First-principles data

MgY4Ga3 (P4/mmm) / DFT-LDA / density of states within about 0.2 eV of the Fermi energy 0.594 states/eV per atom
NZr₂ (P4₂/mnm, tetragonal), at the lattice parameters of Ti₂N / GGA-PBEsol / density of states within about 0.2 eV of the Fermi energy 0.511 states/eV per atom / polarization-averaged intraband plasma energy 5.648 eV / Drude plasma frequency for light polarized in the basal plane 5.106 eV / ħω_p,c 6.600 eV / direction-averaged resistivity scaling figure of merit (ρ_0λ) 8.462 10⁻¹⁶ Ω m² / ρλ figure of merit for basal-plane transport 10.21 10⁻¹⁶ Ω m²
AuFe (P4/nmm, tetragonal) / GGA-PBEsol / density of states within about 0.2 eV of the Fermi energy 0.712 states/eV per atom / ⟨v_F⟩ 4.131 10⁵ m/s / DOS spin polarization near E_F -53.20 % / largest atomic spin magnetic moment 2.667 Bohr magnetons; vs measured: AuFe (P4/mmm): ordered moment 2.5 μB (film, for Fe)
AuBNb (P6̄2m, hexagonal), at the lattice parameters of NbNiB / GGA-PBEsol / density of states within about 0.2 eV of the Fermi energy 0.480 states/eV per atom
Hf5Ni3 (P4/mmm) / HSEsol+SOC / density of states within about 0.2 eV of the Fermi energy 0.527 states/eV per atom
BaZnCuSi (R3m) / WC / density of states within about 0.2 eV of the Fermi energy 0.596 states/eV per atom / ⟨v_F⟩ 4.316 10⁵ m/s
CaScNi2As2 (P-3m1) / r2SCAN meta-GGA / density of states within about 0.2 eV of the Fermi energy 0.603 states/eV per atom / polarization-averaged intraband plasma energy 3.585 eV / Drude plasma frequency for light polarized in the basal plane 4.319 eV / ħω_p,c 1.120 eV / direction-averaged resistivity scaling figure of merit (ρ_0λ) 19.24 10⁻¹⁶ Ω m² / ρλ figure of merit for basal-plane transport 14.11 10⁻¹⁶ Ω m²
CCu₂Sc₂ (R3̄m, rhombohedral) / HSE06 hybrid DFT / density of states within about 0.2 eV of the Fermi energy 0.338 states/eV per atom